Calculated properties

Task: estimate the PW91 result for an ultrathin sheet of GeP (+1.2% biaxial strain in its plane).
Answer: electron affinity χ 3.96 eV

When Cs3Sb2Cl9 (orthorhombic beta phase, Pnma) is measured, the optical gap is 2.86 eV (UV-vis absorption).
Task: estimate the PBE0@PBE result for trigonal Cs3Sb2Cl9 (#150).
Answer: calculated minimum direct energy gap 3.625 eV